Computed values

When SnCo<sub>2</sub>U<sub>2</sub> in P4/mbm is calculated with DFT-PBEsol, the cell volume per atom is 17.5 Å3/atom.
When silver on the mercury site (next to 2 Se and 2 Te) in Hg<sub>2</sub>Cd<sub>3</sub>Se<sub>4</sub>Te in P1 (sublattice concentration 1/6) is calculated with DFT-HSE06 (remark: doubtful: it includes the strain energy of another functional's geometry), the ΔE<sub>sub</sub> is 0.98 eV.
When Ni substituting for Al in Ga3AlSb4 in Pm (1 in 4) is calculated with r2SCAN+rVV10, the ΔE<sub>sub</sub> is 1.46 eV.
We ran HISS on ScLuY<sub>2</sub>O<sub>6</sub> in P2<sub>1</sub>/c and found that its calculated E<sub>g</sub> (direct) is 6.995 eV.
When a (010)-oriented surface of silicon (Si) in P2<sub>1</sub>/m (7.7 Å film with H-terminated surfaces) is calculated with PET-MAD-S 1.6 (machine-learned potential), the surface energy referenced to the bulk and molecular H<sub>2</sub> is 0.184 J m⁻².
Experiment gives Bi5HfLa3 (P63/mcm) a = 9.751, c = 6.509 Å (293 K, X-ray powder diffraction). When Bi<sub>5</sub>HfLa<sub>3</sub> in P6<sub>3</sub>/mcm is calculated with DFT-r2SCAN, the lattice parameter a is 9.863 Å and the c is 6.570 Å.
When neutral lithium at an interstitial site in ScSr<sub>2</sub>SbO<sub>6</sub> in C2/m (pure-element reservoirs, 30-atom supercell) is calculated with DFT-HSE06 (remark: doubtful: it includes the strain energy of another functional's geometry), the formation energy E<sub>f</sub> is 2.85 eV.
We ran BEEF-vdW on copper on the nickel site (site 2 of 7) in Ni<sub>7</sub>CoGe<sub>4</sub> in Pm (sublattice concentration 1/14) (remark: doubtful: it includes the strain energy of another functional's geometry) and found that its ΔE<sub>sub</sub> is 0.71 eV.
Experimentally, Al (Fm-3m) has a mean surface energy of 1.12 J/m². We ran vdW-DF-cx on a (11-20)-oriented surface of aluminum (Al) in R-3m (t<sub>film</sub> = 11.4 Å) (remark: doubtful: it includes the strain energy of another functional's geometry) and found that its E<sub>surf</sub> is 1.21 J m⁻².
We ran DFT-HSE06 on Al<sub>3</sub>Au<sub>4</sub>La<sub>2</sub>Si in P-4m2 and found that its density of states within about 0.4 eV of the Fermi energy is 0.401 states/eV per atom.
When a (100)-oriented surface of Al<sub>2</sub>Ga<sub>2</sub>Mg in I4/mmm (t<sub>film</sub> = 6.2 Å) is calculated with PBEsol+D3(BJ) (remark: doubtful: it includes the strain energy of another functional's geometry), the E<sub>surf</sub> is 1.23 J m⁻².
We ran PET-MAD-S 1.6 (machine-learned potential) on gallium on the silicon site (next to 8 Nb and 2 Si) in Nb<sub>4</sub>TaSi<sub>3</sub> in C2/c (sublattice concentration 1/12) and found that its ΔE<sub>sub</sub> is 0.74 eV.
We ran DFT-PBEsol on a neutral platinum vacancy (site 2 of 2) in NiPt<sub>2</sub>Ti<sub>3</sub>Si<sub>3</sub> in P3m1 (pure-element reservoirs, 36-atom supercell) and found that its formation energy E<sub>f</sub> is 3.11 eV.
When a neutral cadmium vacancy (site 5 of 5) in Cd<sub>5</sub>Mg<sub>2</sub>STe<sub>6</sub> in Cm (pure-element reservoirs, 28-atom supercell) is calculated with SevenNet-l3i5 (machine-learned potential), the formation energy E<sub>f</sub> is 1.67 eV.
We ran HISS on a slab cut parallel to the (001) plane of CaLiAs (approximately 8 Å thick) and found that its CBM depth below vacuum is 1.66 eV.
We ran DFT-PBEsol on Pd<sub>3</sub>Pt<sub>12</sub>V in P4/mmm and found that its density of states within about 0.4 eV of the Fermi energy is 1.341 states/eV per atom, its Hill shear modulus is 86.01 GPa, its Young's modulus (Voigt–Reuss–Hill average) is 233.4 GPa, its single-crystal elastic constant C11 is 351.8 GPa, its single-crystal elastic constant C12 is 238.8 GPa and its single-crystal elastic constant C13 is 226.7 GPa.
We ran PET-MAD-S 1.6 (machine-learned potential) on NaLi3Po4Se4S4 in C222 and found that its formation energy per atom is -0.58 eV/atom.
We ran DFT-HSE06 on Be substituting for Cr in AlB2-type CrB2 in P6/mmm (1 in 8) and found that its density of states within about 0.4 eV of the Fermi energy is 0.153 states/eV per atom, its spin polarization around the Fermi energy is 16.66 %, its net spin magnetisation per cell is 15.92 μ_B and its highest spin magnetic moment among all atomic sites is 2.491 μ_B.
When cadmium on the palladium site (site 2 of 2) in D022 Pd<sub>3</sub>Ta (sublattice concentration 1/27) is calculated with r2SCAN+D3(BJ)+SOC (remark: doubtful: it includes the strain energy of another functional's geometry), the ΔE<sub>sub</sub> is 1.20 eV.
We ran HISS on a (001)-oriented surface of NiCoFe in Pnma (t<sub>film</sub> = 3.7 Å) and found that its calculated band gap is 0.00 eV.
We ran DFT-HSE06 on SnIrMnTi in F-43m and found that its calculated widest DOS gap near the Fermi level E<sub>F</sub> is 1.278 eV and its calculated E<sub>gap</sub> (HOMO-LUMO) is 1.278 eV.
We ran DFT-PBEsol on O substituting for N (next to 4 In) in InGaN2 in P-4m2 (1 in 16) and found that its calculated E<sub>gap</sub> (HOMO-LUMO) is 0.000 eV.
When MgHg3ZnTe5 in Cm is calculated with DFT-PBEsol, the calculated E<sub>gap</sub> (HOMO-LUMO) is 0.000 eV.
When selenium on the phosphorus site (site 4 of 5) in Nb<sub>8</sub>AsP<sub>7</sub> in Amm2 (sublattice concentration 1/14) is calculated with DFT-HSE06, the density of states within about 0.4 eV of the Fermi energy is 0.231 states/eV per atom.
We ran r2SCAN+rVV10 on Al substituting for Sn in PbSnO3 in R-3 (1 in 8) and found that its ΔE<sub>sub</sub> is -1.44 eV.
When Pt<sub>2</sub>Nb<sub>2</sub>Ca in Fmmm is calculated with DFT-PBEsol, the density of states within about 0.4 eV of the Fermi energy is 1.077 states/eV per atom, the Hill shear modulus is 11.52 GPa, the Young's modulus (Voigt–Reuss–Hill average) is 33.56 GPa, the Poisson's ratio (Voigt–Reuss–Hill average) is 0.456, the polycrystalline P-wave velocity is 3.764 km s⁻¹ and the isotropic aggregate V<sub>S</sub> is 1.068 km s⁻¹.
We ran DFT (LDA) on aluminum on the zinc site (site 2 of 5) in Zn<sub>5</sub>MgTe<sub>6</sub> in P3m1 (sublattice concentration 1/15) (remark: doubtful) and found that its net spin magnetisation per cell is 0.000 μ_B and its highest spin magnetic moment among all atomic sites is 0.000 μ_B.
When Cu<sub>3</sub>Co<sub>7</sub> in Amm2 is calculated with PET-OMat-S (machine-learned potential), the B<sub>0</sub> is 177 GPa.
When Ni<sub>4</sub>PdIrGe<sub>4</sub>Si<sub>2</sub> in I4mm is calculated with vdW-DF-cx, the cell volume per atom is 13.9 Å3/atom.
We ran optPBE-vdW on a slab cut parallel to the (10-10) plane of In<sub>3</sub>RhCa<sub>3</sub>Ge<sub>2</sub> (~13 Å thick, indexed on the ordered crystal's axes, outermost Ca replaced by Ba) and found that its electron work function is 2.57 eV.
When MnKRbF<sub>6</sub> in F-43m is calculated with DFT-HSE06, the magnetic moment per atom is 0.33 μB/atom.
We ran PET-MAD-S 1.6 (machine-learned potential) on a neutral rhodium-on-palladium antisite defect in GaZnPdRh in P4mm (pure-element reservoirs, 32-atom supercell) and found that its formation energy E<sub>f</sub> is -0.14 eV.